Calculated properties

According to r2SCAN, Mg2GeSiN4 (I-4) has a V/N of 11.1 A^3/atom. According to r2SCAN, Zr2Mo2CN3 (Imm2) has a lattice parameter along the a axis of 3.021 Å, a b-axis length of 11.53 Å, a unit-cell edge length c of 5.252 Å, a density ρ of 7.777 g/cc, an average nearest-neighbour interatomic distance of 2.192 Å and a minimum first-shell distance around C of 2.119 Å. According to PBEsol, La₃TaS₇ (lanthanum tantalum sulfide) (#63) (biaxial ε_∥ = +1%, (001) plane) has a strain energy E_s of 1.791 meV per atom and a half-trace of the in-plane stress tensor (compression negative) of 1.435 GPa. According to SG4, Ba5Bi2OSe (P4/mmm) has a V/N of 36.6 A^3/atom. At the r2SCAN level, Cs₂MgSnP₂ (cesium magnesium tin phosphide) (#115) shows a mean density of states in a window of roughly ±0.2 eV centred on E_F of 0.348 states/eV per atom. At the PBEsol level, MnFe2Pt9 (P4/mmm) (remark: not the ground state) shows a formation energy of -0.22 eV per atom. At the rev-vdW-DF2 level, Ta2MoSe2Te4 (P3m1) shows a formation energy of -0.36 eV per atom. At the SevenNet-0 (machine-learned potential) level, Sr₄Hf₃RuO₁₂ (strontium hafnium ruthenium oxide) (#123) shows an incompressibility of 162 GPa. According to r2SCAN, Bi2S3 (P31c) (+0.8% biaxial strain in the (0001) plane) (remark: doubtful) has a hole conductivity effective mass (directional harmonic mean) of 1.189 m₀. According to optB86b-vdW, SnReS₄ (tin rhenium sulfide) (#12) has a theoretical VBM–CBM gap of 0.00 eV. According to rVV10, C17H22B10 (P-1) (at 1.5 GPa) has a V/N of 8.3 A^3/atom. When C17H22B10 (P-1) at ambient pressure is measured, the volume is 9.63 Å³/atom (293 K, diffraction). At the SCAN0 level, MgGeO3 (P21/m) (+1.5% uniaxial strain along [010]) shows a theoretical minimum direct band gap of 6.264 eV. In experiments on unstrained MgGeO3 (Pbca), the optical gap is 5.68 eV (polycrystal, 295 K, diffuse reflectance).